[rSCAN] Al₃B₄N₇ [R3m]: calculated band-gap energy = 3.7 eV
[N12] Sn₂Bi₂Te₅ [Cm]: calculated band-gap energy = 0.0 eV
[hybrid DFT (HSE06)] Ag3Ge [Pm-3m]: calculated band-gap energy = 0.0 eV
[HSEsol+SOC] Sr₂Ru₄Ge₂AsP [Amm2], biaxial ε∥ = +2%, (100) plane: calculated band-gap energy = 0.0 eV
[r2SCAN+D3(BJ)] SrS₃ [Aea2]: calculated band-gap energy = 1.3 eV
[evGW0@r2SCAN] AlTe [R3̄m], biaxial ε∥ = -1.5%, (0001) plane: calculated band-gap energy = 1.8 eV
[DD-r2SCANH] Al3PAs2 [P3m1], +2.4% biaxial strain in the (0001) plane: calculated band-gap energy = 2.2 eV
[hybrid DFT (HSE06)] AgPtSb [F4̄3m], constrained to the CuPtSb lattice: calculated band-gap energy = 0.0 eV
[hybrid DFT (HSE06)] Cu3AuI4 [P-43m]: calculated band-gap energy = 2.0 eV
[hybrid DFT (HSE06)] Zr₂SiP₃ [P4̄m2]: calculated band-gap energy = 0.0 eV
[DFT (r2SCAN)] InGaN₂ [R3m], biaxial ε∥ = +2%, (0001) plane: calculated band-gap energy = 0.5 eV; vs experiment: In0.5Ga0.5N (alloy, wurtzite, P63mc): band gap 1.75 eV (film, 295 K, optical absorption)
[hybrid DFT (HSE06)] TiWSi [P4/nmm], constrained to the TiVSi lattice: calculated band-gap energy = 0.0 eV
[hybrid DFT (HSE06)] Hg2Zn3SeTe4 [R3m]: calculated band-gap energy = 0.5 eV
[optB86b-vdW] Os₂O₅ [C2/m]: calculated band-gap energy = 0.0 eV
[AM05] SrRhSn [P4/nmm]: calculated band-gap energy = 0.0 eV
[evGW0@r2SCAN] MoSTe [R3m], biaxial ε∥ = +1%, (0001) plane: calculated band-gap energy = 0.8 eV
[HSE12s] GaAl3N3P [Amm2]: calculated band-gap energy = 0.3 eV
[HSE06+D3(BJ)] rhombohedral Bi2Te3 [R-3m], at 6 GPa: calculated band-gap energy = 0.6 eV; vs experiment: Bi2Te3 (R-3m) at ambient pressure: band gap 0.13 eV (298 K)
[rev-vdW-DF2] AuSbAs [P3m1]: calculated band-gap energy = 0.0 eV
[rVV10] hexagonal HgO: calculated band-gap energy = 0.9 eV; vs experiment: HgO (Pnma): band gap 1.9 eV (powder)
[HSE06+D3(BJ)] CuC₂As₃ [Cmcm]: calculated band-gap energy = 0.0 eV
[hybrid DFT (HSE06)] NbWCN [Pmn2₁]: calculated band-gap energy = 0.0 eV
[PBE0] GeSiC2 [P-4m2]: calculated band-gap energy = 3.2 eV
[hybrid DFT (HSE06)] PdNiGe [P4/nmm], biaxial ε∥ = +0.75%, (110) plane: calculated band-gap energy = 0.0 eV